{"compound": "MgAl2H8", "system": "Cd substituting for Al in a sheet, 1 in 8", "method": "HSE06", "remark": "doubtful", "computed width of the largest electronic gap close to E_F [eV]": 2.783, "net spin magnetisation per cell [Bohr magnetons]": 1}
{"compound": "ScInGa₂O₆", "space_group": "P3m1, no. 156", "system": "neutral vacancy on the oxygen sublattice (VO) (next to 1 Ga and 3 In), calculated in a cell of 30 atoms", "method": "PBEsol", "computed width of the largest electronic gap close to E_F [eV]": 0.938, "computed E_LUMO − E_HOMO [eV]": 0.454}
{"compound": "InAlO₃", "space_group": "R3c, no. 161", "method": "LDA", "computed width of the largest electronic gap close to E_F [eV]": 2.341, "computed E_LUMO − E_HOMO [eV]": 2.341}
{"compound": "Mg₂ZnO₃", "space_group": "P2₁/m, no. 11", "system": "neutral vacancy on the oxygen sublattice (VO) (next to 4 Mg and 2 Zn), calculated in a cell of 24 atoms", "method": "PBE0@PBE", "computed width of the largest electronic gap close to E_F [eV]": 3.745, "computed E_LUMO − E_HOMO [eV]": 3.745}
{"compound": "MoWSe4", "space_group": "P-3m1", "system": "Cr substituting for W, 16.7% Cr", "expt.": "Mo0.5W0.5Se2 (monolayer, P63/mmc): optical gap = 1.63 eV (monolayer, 12 K, photoluminescence)", "method": "GFN1-xTB (tight binding)", "remark": "doubtful: it relaxed to a cell whose proportions differ from the given one's by over 8%", "computed width of the largest electronic gap close to E_F [eV]": 0.502, "computed E_LUMO − E_HOMO [eV]": 0.502}
{"compound": "In₅Al₂P₇", "space_group": "R3m, no. 160", "method": "PBE0@PBE", "computed width of the largest electronic gap close to E_F [eV]": 2.547, "computed E_LUMO − E_HOMO [eV]": 2.547}
{"compound": "Y₂AlInN₄", "space_group": "R3m, no. 160", "method": "HSE06", "computed width of the largest electronic gap close to E_F [eV]": 2.013, "computed E_LUMO − E_HOMO [eV]": 2.013}
{"compound": "6H-zinc sulfide", "expt.": "band gap = 3.84 eV (6H)", "method": "PBE0@PBE", "computed width of the largest electronic gap close to E_F [eV]": 3.945, "computed E_LUMO − E_HOMO [eV]": 3.945}
{"compound": "TlGaSSe", "system": "cadmium-for-thallium substitution (CdTl) in a sheet, 11.1% Cd doping", "method": "PBEsol", "computed width of the largest electronic gap close to E_F [eV]": 0.468, "computed E_LUMO − E_HOMO [eV]": 0.000}
{"compound": "SnSi₄C₅", "space_group": "R3m, no. 160", "method": "PBEsol", "computed width of the largest electronic gap close to E_F [eV]": 0.669, "computed E_LUMO − E_HOMO [eV]": 0.669}
{"compound": "InGa₆AlN₈", "space_group": "Pm, no. 6", "method": "HSE06", "computed width of the largest electronic gap close to E_F [eV]": 2.744, "computed E_LUMO − E_HOMO [eV]": 2.744}
{"compound": "MgZn₂Te₃", "space_group": "Cm, no. 8", "system": "aluminum-for-magnesium substitution (AlMg) (site 2 of 2), 16.7% Al doping", "method": "r2SCAN", "computed width of the largest electronic gap close to E_F [eV]": 1.805, "computed E_LUMO − E_HOMO [eV]": 0.000}
{"compound": "SiGe", "space_group": "R-3m, no. 166", "system": "neutral germanium antisite on the silicon site (GeSi), calculated in a cell of 64 atoms", "expt.": "Si0.5Ge0.5 (alloy, amorphous): optical gap = 1.45 eV (film, hydrogenated a-Si,Ge:H, about 50 at.% Ge, glow discharge, Tauc plot)", "method": "PBEsol", "computed width of the largest electronic gap close to E_F [eV]": 0.336, "computed E_LUMO − E_HOMO [eV]": 0.336}
{"compound": "InGaO₃", "space_group": "R-3, no. 148", "system": "neutral vacancy on the gallium sublattice (VGa), calculated in a cell of 40 atoms", "expt.": "undoped InGaO3 (β-Ga2O3 type, C2/m): band gap = 3.3 eV (approximate)", "method": "PBEsol", "computed width of the largest electronic gap close to E_F [eV]": 1.461, "computed E_LUMO − E_HOMO [eV]": 0.000}
{"compound": "GaAl₂N₃", "space_group": "Cmc2₁, no. 36", "system": "neutral nitrogen antisite on the gallium site (NGa), calculated in a cell of 24 atoms", "expt.": "GaAl2N3 (alloy, P63mc): band gap = 4.87 eV (film, optical transmittance and reflectance)", "method": "LDA", "computed width of the largest electronic gap close to E_F [eV]": 0.648, "computed E_LUMO − E_HOMO [eV]": 0.501}
{"compound": "A-type yttrium oxide", "space_group": "P-3m1, no. 164", "expt.": "Y2O3 (Ia-3): band gap = 5.6 eV (approximate)", "method": "HSE06", "computed width of the largest electronic gap close to E_F [eV]": 5.771, "computed E_LUMO − E_HOMO [eV]": 5.771}